LDA gives MnCo₂Al (Fm3̄m, no. 225) (remark: doubtful: the average over energy may be far from the value at the Fermi level itself, and can even change the other way) a mean density of states in a window of roughly ±0.2 eV centred on EF of 0.500 states/eV per atom.
PET-OMAD-S (machine-learned potential) predicts that ordered ScSi₀.₅Ge₀.₅ (Amm2, no. 38) ([010], [001] shear strain component = +1.12%) (remark: without LO-TO splitting) has a highest phonon wavenumber at q = 0 (without LO–TO splitting) of 340 1/cm.
mBEEF predicts that RuB₂ (ruthenium diboride) (Pmmn, no. 59) ([001], [100] shear strain component = +0.75%) has a calculated energy band gap of 0.00 eV. In experiments on unstrained RuB2 (Pmmn), the band gap is 0 eV (a metal, no gap).
PBEsol predicts that ordered PdNiGe₀.₅Si₀.₅ (P4mm, no. 99) has a bulk modulus B of 196 GPa.
PBEsol+U gives BaAg2TiF8 (P2/m) (+0.75% biaxial strain in the (100) plane) an elastic strain energy of 0.504 meV/atom and a mean biaxial stress (tension positive) of 0.713 GPa.
PBEsol predicts that BeHgS2 (Cm) has a volume of 18.9 Å³ per atom.
SOGGA11 gives SrAu₂In (R3̄m, no. 166) an E_form of -0.53 eV/atom.
vdW-DF gives ordered Sc₀.₅In₀.₅N (P4/nmm, no. 129) (remark: doubtful: it includes the strain energy of another functional's geometry) an E_form of -0.95 eV/atom.
MN15 predicts that ordered In₀.₇₅Ga₀.₂₅P₀.₅Sb₀.₅ (C2, no. 5) (under biaxial strain of +3% in the (100) plane, other dimensions fixed) (remark: doubtful: the run may have ended in a false, metastable or unconverged electronic or spin state) has a calculated energy band gap of 0.43 eV.
HSE12s predicts that Zr₂CuZn (P4/mmm, no. 123) has a volume of 18.1 Å³ per atom.
AM05 gives CuNiGe₄ (R3̄m, no. 166) a mean density of states in a window of roughly ±0.2 eV centred on EF of 0.353 states/eV per atom.
SevenNet-l3i5 (machine-learned potential) gives zincblende cadmium selenide (F4̄3m, no. 216) (+3% uniaxial deformation along [110]) an elastic strain energy of 3.200 meV/atom and a longitudinal stress in uniaxial tension (+) or compression (−) of 1.154 GPa.
r2SCAN+D3(BJ)-ATM gives Sr₂SnO₂S₂ (C2/m, no. 12) a calculated energy band gap of 2.91 eV.
WC predicts that Ti₄AgZn (P4/mmm, no. 123) has a mean density of states in a window of roughly ±0.4 eV centred on EF of 0.837 states/eV per atom.
r2SCAN gives CuInBi (P6₃mc, no. 186) a softest optical mode frequency at q = 0 (negative if unstable) of 34.96 1/cm.
r2SCAN+rVV10 predicts that TaAuCu (P6̄m2, no. 187) has a volume of 15.2 Å³ per atom.
HSE06 predicts that ordered In₀.₂Ga₀.₆Al₀.₂N (R3m, no. 160) ((0001) in-plane biaxial strain of -0.8%) (remark: without LO-TO splitting) has a highest phonon wavenumber at q = 0 (without LO–TO splitting) of 802 1/cm.
r2SCAN+D3(BJ)-ATM predicts that KTlO₂ (P6₃/mmc, no. 194) has a volume of 15.6 Å³ per atom.
PBEsol predicts that ordered Hg₀.₄Zn₀.₆S₀.₆Te₀.₄ (Cm, no. 8) (remark: doubtful: the gap is so narrow that the bands may be crossed or inverted) has a calculated energy band gap of 0.02 eV.
MN15-L predicts that α-rhombohedral boron (pressure: 10 GPa) has a calculated energy band gap of 1.35 eV. In experiments on B (phase not stated) at ambient pressure, the band gap is 1.55 eV (298 K).
PBEsol predicts that InB₄NP₄ (R3m, no. 160) (fixed InB₄NAs₄ cell) has a softest optical mode frequency at q = 0 (negative if unstable) of 84.06 1/cm.
PBE0 predicts that ordered YSc₀.₅In₀.₅N₂ (Cmmm, no. 65) ((001) in-plane biaxial strain of +2.4%) has a calculated min. direct gap of 2.440 eV.
r2SCAN predicts that Hf₂ZrRh (P4/mmm, no. 123) has an E_form of -0.48 eV/atom.
HSE06 predicts that Pt₄NiAu (P4/mmm, no. 123) (remark: doubtful: the run may have ended in a false, metastable or unconverged electronic or spin state; without LO-TO splitting) has a highest phonon wavenumber at q = 0 (without LO–TO splitting) of 239 1/cm.